Computed values

According to HISS, Co₂Ni₃Al₂ (100) (C2/m) (t_film = 11.2 Å) (remark: doubtful: the cells may be in different spin or electronic states, so their differences needn't come from the stated change) has a largest spin moment on one atom of 1.919 μB.
According to r2SCAN, a (110)-oriented slab of K₂NiO₂ (with a thickness of about 11 Å) has a largest spin moment on one atom of 1.296 μB.
At the LDA level, wolframite-type NiMoO₄ (remark: not the ground state) shows a largest spin moment on one atom of 1.477 μB. As measured, NiMoO4 (C2/m) has an ordered moment of 1.45 μB (for Ni, 1.5 K, neutron powder diffraction).
According to TM, Sr₂UNiO₆ (Fm3̄m) has a largest spin moment on one atom of 1.538 μB.
According to HLE16, monoclinic NiWO₄ (010) (t_film = 16.9 Å) (remark: not the ground state) has a largest spin moment on one atom of 1.522 μB.
At the LDA level, a two-dimensional (2D) nanosheet of Mg₂VI₆ (C2/m) (layer count 1) shows a largest spin moment on one atom of 2.544 μB.
According to PBEsol, Rb₂NaMnO₄ (010) (P2₁/m) (t_film = 11.9 Å) has a largest spin moment on one atom of 1.449 μB.
According to PBEsol, Np substituting for U in UH2O4 (Cmce) (1 in 8) (remark: doubtful) has a largest spin moment on one atom of 0.784 μB.
At the HISS level, Ba3ScFe2O9 (P-3m1) shows a largest spin moment on one atom of 3.551 μB.
According to mTASK, VAl4O7 (Cmcm) has a largest spin moment on one atom of 2.819 μB.
According to HSE06, K₂MnI₅Cl (I4mm) has a largest spin moment on one atom of 3.833 μB.
At the HSE06 level, Fe₃Co₂Pt (101̄0) (P3̄m1) (t_film = 10.5 Å) (remark: doubtful: the result may have an error that comes from the set-up or the analysis) shows a largest spin moment on one atom of 3.443 μB.